In$_2$SeS, two-dimensional crystal, isotropic in-plane strain of +2.4%
functional: DFT (LDA)
E$_{strained}$ − E$_{unstrained}$: 8.437 meV atom⁻¹
mean normal membrane stress (tension positive): 1.740 N/m

fluorite HfO$_2$
functional: DFT-PBE
cell volume per atom: 11 Å³/atom
expt.: volume = 11.15 Å³/atom (diffraction)